Experiment gives SiO2 (P42/mnm) an optical gap of 8.75 eV (single crystal, 290 K, optical absorption threshold). According to DFT-PBE, α-quartz SiO2 (P3221) has a theoretical smallest direct gap of 5.968 eV.

At the DFT-PBEsol level, Fe4Pt (No. 139) (remark: without LO-TO splitting) shows a top optical phonon of 289 cm⁻¹.